Computed values

## InBSb2 (No. 160)
DFT (r2SCAN) results
formation energy: 0.36 eV per atom

## ZrNbN2 (P4/mmm)
DFT (PBEsol) results
c33: 649.8 GPa
c44: 114.5 GPa
isotropic Poisson ratio (VRH): 0.273
longitudinal wave velocity of the polycrystalline aggregate: 8.037 km/s
transverse acoustic velocity vT in polycrystalline form: 4.490 km/s
θD^el: 666.6 K

## CdZnAl4O8 (No. 216)
DFT (PBE) results
bulk elastic modulus: 180 GPa

## ordered Cd0.5Zn0.5Te (No. 122)
DFT (PBEsol) results
bulk elastic modulus: 46 GPa

## CdZn3S4 (Cm), at 12 GPa
PBE+D3(BJ) results
computed Eg: 2.10 eV
experiment: Cd0.25Zn0.75S (alloy, P63mc): band gap = 3.2 eV (film, optical absorption)

## KAgBr3 (No. 161)
DFT (PBE) results
computed Eg: 0.00 eV

## ordered Al0.5Ga1.5O3 (No. 146), +1.6% biaxial strain in the (10-10) plane
PBE+D3 results
hole eff. mass (directional harmonic avg.): 1.374 mₑ

## Ti2CoNiSi2 (No. 11)
DFT (PBE) results
bulk elastic modulus: 178 GPa

## Hf2TiNiSi4 (Pm), +3.6% shear strain between [100] and [010]
PET-MAD-S 1.6 (machine-learned potential) results
E(ε) − E(0): 5.897 meV per atom
shear stress σs: 3.371 GPa

## In3Ga3N4As2 (P3m1), +1% biaxial strain in the (10-10) plane, other dimensions held
DFT (PBE) results
DOS within ~0.4 eV of EF: 0.085 states/eV per atom
E(ε) − E(0): 2.326 meV per atom
mean in-plane normal stress in the tension-positive convention: 2.133 GPa

## AgCoAl (No. 107), +4.5% biaxial strain in the (001) plane, other dimensions held
DFT (PBE) results
computed Eg: 0.00 eV

## Mn2Ni (P4/nmm)
DFT (PBEsol) results
DOS within ~0.2 eV of EF: 1.343 states/eV per atom
spin polarisation near the Fermi level: 10.61 %
largest on-site spin moment: 0.871 μ_B

## In3AlAs4 (Cm), -0.5% biaxial strain in the (001) plane
DFT (PBEsol) results
E(ε) − E(0): 0.509 meV per atom
mean in-plane normal stress in the tension-positive convention: -0.501 GPa

## Li5AgO2S (No. 123), +1.5% uniaxial strain along [100]
optB88-vdW results
electron band mass: 0.96 mₑ

## FeCo2Ni2 (No. 139)
DFT (PBE) results
magnetization M: 1.43 Bohr magnetons per atom

## tetragonal ZrAl3
DFT (r2SCAN) results
volume per atom: 17.2 Å3/atom
experiment: volume = 17.28 Å³/atom (diffraction)